Computed values

monoclinic NaAlSeS (space group No. 5) | MVS | conduction-band effective mass 0.30 m_e
pseudocubic Si3P4 (space group No. 215) | r2SCAN+D3(BJ) | atomic volume 18 A^3/atom
cubic NaAu3ZrSe4 (space group No. 215) | HLE16 | conduction-band effective mass 0.25 m_e
In7P2As2Sb3 (space group R3m), +2.4% uniaxial strain along [0001], other dimensions held | r2SCAN meta-GGA | lowest optical-branch frequency at the BZ center (negative for an imaginary mode) 23.14 1/cm
3C-silicon carbide, +1.5% biaxial strain in the (111) plane | DFT (PBEsol) | theoretical smallest valence-to-conduction band gap at the same k-point 4.311 eV; vs observed: unstrained SiC (cubic, F-43m): smallest direct gap 6.0 eV (300 K)
hexagonal SrCaNCl (space group No. 186) | r2SCAN+D4 | atomic volume 21 A^3/atom
tetragonal Ag4BC (space group No. 123) | HISS | near-Fermi-level density of states (DOS, window half-width ≈ 0.4 eV) 0.379 states/eV per atom
AgLiSn2Br6 (space group R3) | DFT-LDA | conduction-band effective mass 0.88 m_e
hexagonal BaAuCu (space group No. 187) | vdW-DF2 | near-Fermi-level density of states (DOS, window half-width ≈ 0.2 eV) 0.337 states/eV per atom | average v_F 6.326 10⁵ m/s
tetragonal Ti3Pt3Ge2Sn (space group No. 119) | rev-vdW-DF2 (remark: doubtful: it includes the strain energy of another functional's geometry) | formation energy per atom -0.8 eV per atom
monoclinic Y4VP2Se (space group No. 10) | r2SCAN+D3(BJ) | near-Fermi-level density of states (DOS, window half-width ≈ 0.2 eV) 0.440 states/eV per atom | spin polarization near the Fermi level 22.77 % | largest atomic spin magnetic moment 3.123 μ_B
triclinic ordered Sn0.25Ge0.75O (space group No. 1), +1.5% biaxial strain in the (001) plane | HSE06 hybrid DFT | theoretical bandgap energy 2.4 eV
Cs4TeSe (space group P4/mmm) | DFT (PBEsol) | arithmetic mean of the Voigt and Reuss shear moduli 4.81 GPa | modulus of elasticity (Hill average) 12.77 GPa | elastic stiffness c11 18.44 GPa | elastic stiffness c12 9.89 GPa | elastic stiffness c13 8.53 GPa
PtCuSbS2 (space group Cmc21) | PET-OMat-S (machine-learned potential) | lowest optical-branch frequency at the BZ center (negative for an imaginary mode) 70.40 1/cm
hexagonal Zr3IrNi2Zn3 (space group No. 189) | r2SCAN+rVV10 | near-Fermi-level density of states (DOS, window half-width ≈ 0.2 eV) 0.648 states/eV per atom
trigonal silica (space group No. 164) | AFQMC | cohesive energy E_c 6.159 eV per atom; vs observed: SiO2 (α-quartz, P3221): cohesive energy 1859 kJ/mol (298 K, enthalpy of atomisation from thermochemical data)
rhombohedral YZrAs2 (space group No. 166) | r2SCAN meta-GGA | lowest optical-branch frequency at the BZ center (negative for an imaginary mode) 133.8 1/cm
trigonal NbMoSeTe3 (space group No. 156), +3% biaxial strain in the (0001) plane | r2SCAN+rVV10 | a-axis length 3.669 Å | lattice parameter c 13.64 Å | density ρ 6.794 g/cm3 | mean nearest-neighbor separation 2.721 Å | min. Nb–1NN distance 2.628 Å | longest Nb–X distance (X = first-shell neighbor) 2.830 Å
orthorhombic barium cuprate (space group No. 65) | r2SCAN meta-GGA | near-Fermi-level density of states (DOS, window half-width ≈ 0.4 eV) 0.204 states/eV per atom
orthorhombic Cs2AgCl (space group No. 63) | PET-MAD-S 1.6 (machine-learned potential) | bulk modulus B 13 GPa
tetragonal CsLiZnTe2 (space group No. 119) | DFT (PBEsol) | hole conductivity effective mass (directional harmonic mean) 0.417 m_e | arithmetic mean of the Voigt and Reuss shear moduli 14.85 GPa | modulus of elasticity (Hill average) 36.61 GPa | elastic stiffness c11 51.35 GPa | elastic stiffness c12 8.49 GPa
orthorhombic Ag2SnS2Te (space group No. 36) | SevenNet-0+D3(BJ) (machine-learned potential) | formation energy per atom -0.2 eV per atom
monoclinic SrZnF5 (space group No. 15) | PET-MAD-S 1.6 (machine-learned potential) | lowest optical-branch frequency at the BZ center (negative for an imaginary mode) 42.89 1/cm
orthorhombic TiCuZnAl (space group No. 47) | optB88-vdW | near-Fermi-level density of states (DOS, window half-width ≈ 0.2 eV) 0.724 states/eV per atom | average v_F 3.495 10⁵ m/s
orthorhombic ordered In0.5Al0.5BP2 (space group No. 25) | r2SCAN meta-GGA | formation energy per atom -0.2 eV per atom
LaMn2Si2 (space group I4/mmm) | r2SCAN meta-GGA | theoretical bandgap energy 0.0 eV
PbSi3C3Sn (space group Pm) | DFT-LDA | near-Fermi-level density of states (DOS, window half-width ≈ 0.2 eV) 0.258 states/eV per atom
hexagonal chromium(II) sulfide (space group No. 194) | r2SCAN meta-GGA (remark: not the ground state; doubtful) | atomic volume 17 A^3/atom; vs observed: volume 14.81 Å³/atom (diffraction)
Pb5S4Te (space group R-3m), +2% biaxial strain in the (11-20) plane, other dimensions held | HSE06 hybrid DFT | mean nearest-neighbor separation 3.041 Å | min. Te–1NN distance 3.245 Å | longest Te–X distance (X = first-shell neighbor) 3.247 Å
tetragonal RuPd2NiGe2 (space group No. 115), +1.5% uniaxial strain along [001], other dimensions held | r2SCAN+rVV10 | near-Fermi-level density of states (DOS, window half-width ≈ 0.2 eV) 0.744 states/eV per atom | strain energy 2.944 meV atom⁻¹ | applied uniaxial stress (σ > 0 for tension) 4.237 GPa
tetragonal CZTSe (space group No. 121), -1% biaxial strain in the (110) plane | r2SCAN meta-GGA | (110) out-of-plane strain 0.827 %
monoclinic LiO8 (space group No. 8) | BEEF-vdW | theoretical bandgap energy 0.0 eV